formula, space group, case, method, remark, result, measured
Mg3Al2N4, C2/c, -, r²SCAN+rVV10, -, mass per unit volume 3.15 g/cc; energy above the lowest-energy combination of other phases 94 meV atom⁻¹; atomisation energy per atom 4.75 eV per atom, Mg3Al2N4 (hexagonal): density 3.05 g/cm³
Li2La2Pr4Ga, I4mm, -, r2SCAN meta-GGA, 4f moments left out, net spin moment 0.00 Bohr magnetons per atom, -
Zr2W2O7, Fd-3m, -, r²SCAN+U, -, mass per unit volume 8.64 g/cc; energy above the lowest-energy combination of other phases 169 meV atom⁻¹, -
YbPt2AuB, P4mm, -, r2SCAN meta-GGA, the magnetic order is undecided, highest magnetic moment on any atom 0.23 μ_B; net magnetization 0.00 T; absolute DOS spin polarization at EF 0.00 %; E(lowest non-FM order) − E(FM) -1 meV per magnetic atom, -
zinc-blende GaSb, -, temperature: 300, r²SCAN+rVV10, -, "c-axis phonon thermal conductivity κph at T = 300 K (Boltzmann transport equation, r²SCAN meta-GGA) 37.87 W/(m K)", "thermal conductivity 0.33 W/(cm K) (cubic, 300 K)"
NdAsSe, Amm2, "gap: HSE06, wavelength: 589, thickness: 500", "an independent-particle absorption spectrum (r²SCAN+rVV10, shifted to HSE06's gap)", 4f levels left out, calculated energy of the absorption threshold above the fundamental gap 0.64 eV; 589 nm refractive index 4.34; birefringence at a wavelength of 589 nm 1.637, -
NF3, R3m, (11-20) surface, r2SCAN meta-GGA, -, γ_surf 0.02 J/m2, -
MgNiZn, Cmcm, -, r2SCAN meta-GGA, -, average volume per atom 13.8 Å^3/atom, -
BaSr3Mn4O12, P-6m2, -, r²SCAN+U, -, elastic shear modulus 79 GPa; tensile modulus 199 GPa, -
LiLa3Y3Al3Se14, P1, -, r²SCAN+rVV10, -, average volume per atom 24.9 Å^3/atom, -
AtBr, Pnma, -, HSE06+D3, -, net spin moment 0.00 Bohr magnetons per atom, -
Lu4SnGe2O12, C2/m, -, HSE06 hybrid DFT, -, calculated smallest valence-to-conduction band separation at the same k-point 4.73 eV; calculated electronic band gap Eg with SOC included 4.63 eV; mass per unit volume 8.64 g/cc; energy above the lowest-energy combination of other phases 18 meV atom⁻¹, -
La3Mg2As2S2, R-3m, -, r²SCAN+rVV10, -, energy width ΔE of the transparent range above the lowest plasmon resonance 0.00 eV; energy width of the hyperbolic regime 0.27 eV; chroma 16; L* colour parameter 46; colour coordinate a* 0.00; yellowness (b*) -16, -
SrBi4Ta2O11Te, Pmc2_1, (100) facet, r2SCAN meta-GGA, -, γ_surf 0.42 J/m2, -
TaC, P63/mmc, -, r²SCAN+rVV10, -, energy width of the hyperbolic regime 0.00 eV; chroma 21; L* colour parameter 79; colour coordinate a* -2; yellowness (b*) 20; lowest principal plasma energy 3.88 eV, -
TlSb2O6, P4_2/mnm, (110) facet, r2SCAN meta-GGA, -, γ_surf 0.53 J/m2, -
Ta(BO3)(TeO3), P31c, -, r²SCAN+rVV10, -, calculated E_gap 3.85 eV, -
wurtsalt ZnZrN2, P3m1, "temperature: 300, grain: 20", r2SCAN meta-GGA, -, "c-axis phonon thermal conductivity κph at T = 300 K (Boltzmann transport equation, r²SCAN meta-GGA) 7.02 W/(m K)", -
Li3BO, Immm, (015) facet, r2SCAN meta-GGA, perhaps lowered by a distortion, γ_surf 0.39 J/m2, -
2H-WS2, -, temperature: 300, HSE06+D3, -, "κph at 300 K along the most thermally conductive direction, from the BTE at the HSE06 level 226.52 W/(m K); average isotopically pure lattice thermal conductivity at 300 K (BTE, HSE06) 211.58 W/(m K); proportion of heat-carrying phonon scattering due to 4-phonon interactions at 300 K (Peierls-Boltzmann equation, HSE06 hybrid functional) 3.8 %; phonon mean free path at 50% cumulative lattice thermal conductivity at 300 K (BTE, HSE06) 380.6 nm; a-axis lattice thermal conductivity at 300 K (BTE, HSE06) 226.52 W/(m K); lattice thermal conductivity along the b axis at 300 K from the Boltzmann transport equation with HSE06 226.52 W/(m K)", "thermal conductivity 124 W/(m K) (in the basal plane, 295 K)"
In9O8, Fm-3m, (111) facet, r2SCAN meta-GGA, -, work function Φ 4.00 eV, -
Rb2Na2Sn2Sb2BrCl, P-3m1, (10-11) facet, r²SCAN+rVV10, may be polar, γ_surf 0.47 J/m2, -
shcherbinaite (V2O5), -, temperature: 300, Boltzmann equation in r²SCAN+rVV10, -, "average lattice thermal conductivity at 300 K from the Boltzmann transport equation with r2SCAN 6.98 W/(m K); minimum over directions of the lattice thermal conductivity (LTC) at 300 K using r²SCAN with a dispersion correction 3.67 W/(m K); lattice thermal conductivity anisotropy ratio κ_max/κ_min at 300 K (BTE, r2SCAN) 2.99; mode-averaged phonon linewidth normalized by frequency at 300 K in r2SCAN with van der Waals corrections 2.4 %; off-diagonal fraction κOD/κL at 300 K (BTE, r2SCAN) 5.60 %", thermal conductivity 4.4 W/(m K) (298 K)
CuSe2, Pa-3, -, r2SCAN meta-GGA, -, bulk modulus K 72 GPa, -
GaSe, C2/m, "bands: hse06, direction: fastest, kelvin: 300, field: 100, length: 50", ensemble Monte Carlo (on r²SCAN's valleys corrected by HSE06), -, electron peak velocity v_peak 1.02 10⁷ cm/s; electric field to reach 90% of the maximum electron drift velocity 22 kV/cm; electron drift velocity reduction from E_peak to 2E_peak 19 %; electron drift velocity under an applied field of 100 kV/cm 0.73 10⁷ cm/s; average electron energy at 100 kV/cm 0.398 eV; average electron velocity over the first 50 nm at 100 kV/cm 1.99 10⁷ cm/s, -
rock-salt InP, Fm-3m, -, r2SCAN meta-GGA, -, current spin polarization (I_maj − I_min)/(I_maj + I_min) 0.00 %; min. plasma freq. over all directions 6.28 eV; largest principal value of the plasma frequency tensor 6.28 eV; resistivity scaling figure of merit ρ0 × λ 10.4 10⁻¹⁶ Ω m²; best-axis ρλ product 10.4 10⁻¹⁶ Ω m²; resistivity scaling figure of merit ρ0 × λ (worst axis) 10.4 10⁻¹⁶ Ω m², -
CaMgSi4, Immm, -, r2SCAN meta-GGA, -, net spin moment 0.00 Bohr magnetons per atom, -
Ni3MnO4, Cmmm, -, r²SCAN+U, -, average volume per atom 9.6 Å^3/atom, -
KTl6In7S14, R-3, "temperature: 600, bands: hse06, doping: 19", r²SCAN's bands fitted to HSE06's (with spin-orbit coupling), -, "bandgap of the input band structure (HSE06 with spin-orbit coupling, negative if the bands overlap) 1.43 eV", -
FePd4, I4/m, -, r2SCAN meta-GGA, -, bulk modulus K 184 GPa, -
TiNi4H, P4/m, -, r2SCAN meta-GGA, -, E_form -0.26 eV per atom, -
defect chalcopyrite ZnIn2Se4, -, -, r²SCAN+rVV10, -, bulk modulus K 38 GPa, -